Simulation summary

tetragonal IrPdGe (space group P4/nmm), Si dopant on a Ge site (Si(Ge)), on 1 of 8 sublattice sites / PBEsol / D(E) averaged from about 0.4 eV below to about 0.4 eV above E_F 0.679 states/eV per atom
cubic Ni2InSn (space group Fm-3m), (110) slab, 6.7-Å-thick slab / PET-OMAD-S (machine-learned potential) / E_surf 0.73 J m⁻²
monoclinic Sc3In2GaN6 (space group C2/m) / PBEsol / average high-frequency dielectric constant 9.111 / directionally averaged long-wavelength refractive index 3.018
SnGe3 (space group Fmm2), neutral Sn vacancy, 32-atom cell / LAK / D(E) averaged from about 0.4 eV below to about 0.4 eV above E_F 0.198 states/eV per atom
A-lanthanum oxide, (11-20) slab, 9.8-Å-thick slab / PBEsol / calculated band gap 2.74 eV [measured: bulk La2O3 (P-3m1): band gap 5.5 eV]
BiSbTe3, freestanding sheet / HSE06 / electron affinity χ 4.45 eV
monoclinic Sc2TiSiO7 (space group Cm) / SevenNet-0+D3(BJ) (machine-learned potential) / average volume per atom 12.3 Å³ per atom
trigonal MgCd2PAs (space group P3m1), neutral Cd-site vacancy (V(Cd)) (next to 3 As, 3 Cd and 1 P), 30-atom simulation cell, with respect to the elemental phases / WC (remark: doubtful: it includes the strain energy of another functional's geometry) / formation energy E_f 1.12 eV
GaAlO3 (space group R3c), (11-20) surface, 9.8 Å film / PBEsol / average nearest-neighbor distance 1.857 Å / z_max − z_min of the slab's atomic positions 9.333 Å / shortest interatomic distance 1.759 Å
Sn, (110) film, about 12 Å thick, with In for the outermost Sn / PBEsol / D(E) averaged from about 0.2 eV below to about 0.2 eV above E_F 0.640 states/eV per atom
monoclinic SnSSe (space group C2/m), freestanding sheet, N = 2 layers / PBEsol+D3 / calculated E_g^dir 1.112 eV
cubic calcium hydride (space group Fm-3m) / HSE06 / calculated E_g^dir 4.191 eV
rhombohedral Al4P3As (space group R3m), neutral interstitial As (As(i)), 48-site supercell / r²SCAN / total spin moment m_s of the cell 1 Bohr magnetons / highest spin moment of any atom 0.272 Bohr magnetons
Al2NP (space group P3m1), (11-20) surface, 3.5 Å film / PBEsol+D3 / ionization potential (IP) 5.61 eV
tetragonal Sr2HfZrO6 (space group I4/m) / HSE06 / calculated band gap 5.59 eV
Al5PAs3Sb (space group Imm2), (010) surface, 6.1 Å film / HSEsol (remark: doubtful: the cell's symmetry or starting geometry may have kept it from a lower structure) / electron affinity χ 4.97 eV
CoCu (space group P-3m1) / MEAM (force field) (remark: without LO-TO splitting) / highest-frequency Γ mode without LO–TO splitting 260 cm-1
Cu2InGaO4 (space group P-6m2), N substituting for O (site 4 of 4), 1 in 24 / PBE / calculated largest gap near E_F 0.234 eV / calculated occupied-unoccupied gap 0.000 eV
Ti2CGe MAX phase (space group P63/mmc), Sc substituting for Ti, 1 in 16 / vdW-DF-C09 (remark: doubtful: it includes the strain energy of another functional's geometry) / substitution energy 0.30 eV
PdAu3, (111)-oriented slab, ~9 Å thick, outermost Au replaced by Cd / vdW-DF-cx (remark: doubtful) / D(E) averaged from about 0.2 eV below to about 0.2 eV above E_F 0.393 states/eV per atom
tetragonal SnGeO4 (space group P-421m) / PBE / ΔH_f -1.59 eV atom⁻¹
PdNi (space group R-3m), (11-20) surface, 5.4 Å film / PET-OMat-S (machine-learned potential) / E_surf 1.77 J m⁻²
orthorhombic GeSi3O8 (space group Cmmm), Nb dopant on a Ge site (Nb(Ge)), on 1 of 4 sublattice sites / PBEsol (remark: doubtful: it includes the strain energy of another functional's geometry) / substitution energy -1.54 eV
orthorhombic hafnium titanate (space group Pmn21), (100) slab, 7.8-Å-thick slab / PBE / E_surf 0.46 J m⁻²
cubic perovskite cesium cadmium chloride / PBEsol / cell length a 5.209 Å / ρ 4.133 g/cc / average nearest-neighbor distance 2.820 Å / mean interatomic distance between cadmium and its 6 nearest neighbouring atoms 2.604 Å [measured: a = 5.2 Å (diffraction); CsCdCl3 (P63/mmc): density 3.96 g/cm³ (single crystal, measured density)]
YNi2B2C (space group I4/mmm), (100) surface, 3.5 Å film / PBEsol / workfunction 4.40 eV
orthorhombic WMoTe4 (space group Pmmn), freestanding sheet, 1-layer-thick film / rev-vdW-DF2 / cleavage energy E_cl 0.37 J m⁻²
body-centered cubic lithium, neutral interstitial Li (Li(i)), 54-atom simulation cell, with respect to the elemental phases / PET-OMat-S (machine-learned potential) / formation energy E_f 0.66 eV
tetragonal Hf5Nb3C8 (space group P4/mmm) / r²SCAN (remark: doubtful: it includes the strain energy of another functional's geometry) / ΔH_f -0.96 eV atom⁻¹
LiVO2 (space group R-3m), (11-20) surface, 8.3 Å film / PBEsol / average nearest-neighbor distance 1.929 Å / z_max − z_min of the slab's atomic positions 6.973 Å / shortest interatomic distance 1.863 Å
monoclinic RuAs4 (space group P21/c), (010) slab, 10.2-Å-thick slab / PBEsol / electron affinity χ 4.76 eV
trigonal TaNbO3Se (space group P31m) / PBE+D3(BJ) / average volume per atom 14.2 Å³ per atom